Simulation summary

AgInP2Se6 (P-31c), sheet, 2 layers; HISS; theoretical E_g: 2.13 eV
Sr3STeSe (P2/m); DFT (PBEsol); m_h* (harmonic average over directions): 0.405 m₀; G_Hill: 27.43 GPa; Young's modulus (Voigt–Reuss–Hill average): 68.11 GPa; max. Γ phonon freq. (computed cell): 220.2 cm⁻¹; Hill-averaged Poisson ratio: 0.241; longitudinal wave velocity of the polycrystalline aggregate: 4.225 km s⁻¹
orthorhombic AuCu5 (Cmmm, orthorhombic), (100) facet, film thickness 7.3 Å; PET-OMat-S (machine-learned potential); surface energy per unit area: 1.43 J/m²
trigonal Ti2TaW2N5 (P3m1, trigonal), V_{Ta}⁰, calculated in a cell of 40 atoms; r2SCAN+SOC; density of electronic states g(E) within roughly 0.4 eV on either side of the Fermi level: 0.404 states/eV per atom
CoIrSi4 (P4/mmm); DFT (r2SCAN); density of electronic states g(E) within roughly 0.4 eV on either side of the Fermi level: 0.286 states/eV per atom
Mo (Pm-3n), (001) surface, 5.6 Å film; r2SCAN+SOC; theoretical E_g: 0.00 eV [lab value: bulk Mo (Im-3m): band gap 0 eV (a metal, no gap)]
monoclinic RbAg3Se2 (C2/m, monoclinic), Se_{i}⁰, calculated in a cell of 36 atoms; DFT (LDA); theoretical HOMO-LUMO gap: 0.175 eV
orthorhombic NiZn6 (Cmcm, orthorhombic), Cd_{Zn} (next to 2 Ni and 7 Zn), substitution level 1/24; DFT (LDA) (remark: doubtful: it includes the strain energy of another functional's geometry); ΔE_sub: 0.24 eV